Crystal; Symmetry; Case; Functional; Remark; Result; expt.
α-tetrathiafulvalene (C₆H₄S₄); -; under 6 GPa; r2SCAN+D3(BJ); -; frequency of the lowest Γ-point optical mode (negative values denote imaginary frequencies) 62.73 1/cm; -
Ga₃InAs₄; P3m1, #156; -; DFT (LDA); -; ΔEf -0.27 eV/atom; -
Cr4AuGeC2; P-6m2; -; SevenNet-0 (machine-learned potential); -; ΔEf -0.18 eV/atom; -
W₂Si; P-31m, #162; -; DFT (r2SCAN); -; N(E) within ~0.2 eV of EF 0.395 states/eV per atom; -
W₅Ta; P4/mmm, #123; -; DFT (PBEsol); -; N(E) within ~0.2 eV of EF 0.404 states/eV per atom; -
Sn₂BiNbO₆; R3, #146; -; DFT (LDA); -; hole eff. mass (directional harmonic avg.) 0.604 m_0; -
AlAsSiS; P3m1; -0.5% biaxial strain in the (0001) plane; HSE06+D3; -; "strong-absorption onset (α = 10 μm⁻¹) 3.228 eV; spectral reflectance at 589 nm 22.70 %; optical constant n at 589 nm 2.820; k (589 nm) 0.000; optical constant n at 193 nm 2.283; k (193 nm) 2.012"; -
LaNi₁₂B₆; R-3m, #166; -; DFT (r2SCAN); -; "C33 333.5 GPa; C44 109.3 GPa; νH 0.280; polycrystalline longitudinal sound velocity 6.592 km/s; polycrystalline transverse sound velocity 3.645 km/s; Debye temperature from elastic constants 559.1 K"; -
SrLiZnAs₂; I-4m2, #119; -; DFT (LDA); -; N(E) within ~0.2 eV of EF 0.393 states/eV per atom; -
TaPtS₃Se; P3m1, #156; -; rVV10; -; "N(E) within ~0.2 eV of EF 0.383 states/eV per atom; Voigt–Reuss–Hill shear modulus 28.39 GPa; aggregate Young's modulus Y (VRH) 71.09 GPa; C11 152.3 GPa; C12 42.80 GPa; C13 21.96 GPa"; -
NbSn₂Se₆; C2/m, #12; under 0.5 GPa; rev-vdW-DF2; -; volume 25.0 Å³ per atom; -
W₄MoGe₃; I4/mcm, #140; -; DFT (PBEsol); -; volume 14.9 Å³ per atom; -
STO; Amm2, #38; -; DFT (PBEsol); -; volume 11.8 Å³ per atom; SrTiO3 (Pm-3m): volume 11.91 Å³/atom (diffraction)
Y₃Mn₃Zn₂N₂; R-3m, #166; -; DFT (r2SCAN); -; magnetic moment 1.07 μB per atom; -
Ti₃NO₂; P-3m1, #164; -; WC; -; computed band gap Eg 0.00 eV; -
ZrPt5Co2; I4/mmm; spins ferromagnetic; DFT (r2SCAN); -; volume 14.9 Å³ per atom; -
KAlTe₂; P4₂/m, #84; +1.5% (001) biaxial strain; DFT (r2SCAN); -; "hole eff. mass (directional harmonic avg.) 0.965 m_0; strain energy per atom 0.760 meV per atom; avg. in-plane stress (+ = tension) 0.178 GPa"; -
HF₃; P2₁/m, #11; -; rev-vdW-DF2; doubtful; "density 2.014 g/cm^3; mean nearest-neighbour (NN) spacing 1.191 Å; a 3.481 Å; unit-cell edge length b 3.209 Å"; -
Ta₂SiSeTe; P3m1, #156; -2% uniaxial deformation along [1-100]; r2SCAN+D3(BJ); -; "a 3.584 Å; c-axis length 9.468 Å; density 9.291 g/cm^3; mean nearest-neighbour (NN) spacing 2.578 Å; shortest bond length from Te to its first coordination sphere 2.817 Å; longest Te bond length in the first coordination shell 2.831 Å"; -
Zn₆MnO₈; Fm-3m, #225; -; DFT (PBEsol); -; ΔEf -1.45 eV/atom; -
VNi7; P-6m2; -; SevenNet-l3i5 (machine-learned potential); -; "C44 59.04 GPa; νH 0.361; polycrystalline longitudinal sound velocity 6.040 km/s; polycrystalline transverse sound velocity 2.815 km/s; Debye temperature from elastic constants 426.2 K"; -
Ga₃AlSb₄; Cm, #8; -; SevenNet-0+D3(BJ) (machine-learned potential); -; volume 28.9 Å³ per atom; -
IrNi₅; Cmmm, #65; -; BLYP; -; magnetic moment 0.55 μB per atom; -
VPt₄Se₈Te₂; P3m1, #156; -; optB88-vdW; -; magnetic moment 0.10 μB per atom; -
BaSb₃; P2₁/c, #14; -; DFT (r2SCAN); -; "shortest bond length from Ba to its first coordination sphere 3.627 Å; longest Ba bond length in the first coordination shell 3.903 Å"; -
MgMnSe₂; P-4m2, #115; -1% (001) biaxial strain; evGW@r2SCAN; -; computed band gap Eg 3.14 eV; -
C₄H₅N₂O₃P; P2₁/c, #14; under 4 GPa; AK13; -; computed band gap Eg 2.62 eV; -
CuAgP₂N₄; I-4, #82; -; PBE0; -; computed band gap Eg 4.30 eV; -
Cd4SnS5; R-3m; -; vdW-DF-C09; -; volume 20.7 Å³ per atom; -
C9H9ClO3; P21; at 2 GPa; DFT (LDA); -; hole eff. mass (directional harmonic avg.) 2.031 m_0; -
Ba6SnO8; Fm-3m; -; N12; -; "Voigt–Reuss–Hill shear modulus 37.45 GPa; aggregate Young's modulus Y (VRH) 96.79 GPa; C11 130.2 GPa; C12 51.24 GPa; C44 36.16 GPa"; -
La₆BiSbS₆; Cm, #8; -; DFT (PBEsol); -; ΔEf -1.82 eV/atom; -